C4H4O2N2 (P21/c): theory against experiment

Volume. Calculations give 9.18 Å³/atom with r²SCAN+rVV10. In the lab it is 9.72 Å³/atom (293 K, diffraction), 9.50 Å³/atom (diffraction), 9.65 Å³/atom (293 K, diffraction) and 9.73 Å³/atom (293 K, diffraction).